GGA-PBEsol run on LaAgOSe in P3m1 finished: density = 6.210 g/cm³, mean distance to the nearest neighbour = 2.430 Å, lattice constant a = 4.173 Å, lattice constant c = 6.059 Å, mean distance from the Se site to its 3 nearest neighbours = 2.513 Å
GGA-PBE run on La2RuAlO6 in R-3 finished: density of states within about 0.2 eV of the Fermi level = 0.472 states/eV per atom, spin polarisation near the Fermi level = -92.46 %, largest spin moment on one atom = 0.719 μB
GGA-PBE run on Ti3NbN4 in No. 123, +1.2% uniaxial strain along [110] finished: mean transverse strain = -0.206 %
PET-OMat-S (machine-learned potential) run on KCuMoN2 in No. 115 finished: lowest optical phonon at the zone centre (negative if imaginary) = 45.06 cm⁻¹
HSE06@PBE run on Cs3LuF3Br3 in R3m, at 1 GPa finished: calculated band gap = 5.45 eV
r²SCAN run on ordered Sn0.5Ge0.25Si0.25 in No. 160, at 1 GPa finished: volume = 27.5 Å³/atom
PET-OMat-S (machine-learned potential) run on ordered Sr0.5Ca0.5TiO3 in No. 123, at 2.5 GPa finished: volume = 11.8 Å³/atom
GGA-PBEsol run on silica in No. 1, -0.5% biaxial strain in the (001) plane finished: longest distance from Si to its first shell of neighbours = 1.652 Å, strain normal to the (001) plane = 0.487 %
MACE-MPA-0 (machine-learned potential) run on ordered Sc0.5Ga0.5BN2 in No. 38 finished: shear modulus (Hill average) = 60.95 GPa, Young's modulus (Hill average) = 167.7 GPa, Poisson's ratio (Hill average) = 0.375, longitudinal speed of sound in a polycrystal = 8.348 km/s, transverse speed of sound in a polycrystal = 3.730 km/s, elastic Debye temperature = 599.8 K
GGA-PBEsol run on NaMgNdHg in F-43m (remark: not the ground state) finished: energy of formation = -0.13 eV/atom
r2SCAN+rVV10 run on beta-lead(II) oxide in No. 57, +6.75% shear strain between [001] and [100] finished: calculated smallest direct gap = 2.389 eV; vs experiment: unstrained PbO (P4/nmm): smallest direct gap 2.84 eV (300 K, optical absorption)
LDA run on ordered Sn0.25Ge0.75 in No. 156 finished: volume = 24.5 Å³/atom